DFT results

| Compound | Space group | System | experiment | Functional | Theoretical E_gap [eV] |
|---|---|---|---|---|---|
| alpha-CaF2 | - | at 2.5 GPa | CaF2 (Fm-3m) at ambient pressure: band gap 12.2 eV | GW (G0W0 from PBE) | 10.9 |
| 1T-SnSe2 | P-3m1 | - | band gap 1.21 eV (1T layered hexagonal (trigonal), 77.6 K, scanning tunneling spectroscopy) | rev-vdW-DF2 | 0.3 |
| rutile MgF2 | - | at 7.5 GPa | MgF2 (P42/mnm) at ambient pressure: band gap 12.4 eV (reflectance) | GLLB-SC | 13.2 |
| rock-salt MgO | - | - | band gap 7.77 eV (rocksalt, 300 K) | GW (G0W0 from PBE) | 7.3 |
| Ge4SSe2Te | Pm | +2.25% biaxial strain in the (001) plane, other dimensions held | - | LDA | 0.8 |
| Mn2AuAl intermetallic | Pmmm | - | - | LDA | 0.0 |
| BC2O | Pmm2 | - | - | PBEsol | 0.0 |
| MgZnSSe | P3m1 | - | - | HSE06@PBE | 2.6 |
| GeCrTe3 | - | sheet | - | HSEsol | 0.9 |
| half-Heusler VNiAs | - | - | - | PBEsol | 0.0 |
| BeS3 | P-421m | - | - | HSE06@PBE | 2.7 |
| Sn3Ge2SiN8 | Pm | - | - | HSE06@PBE | 2.0 |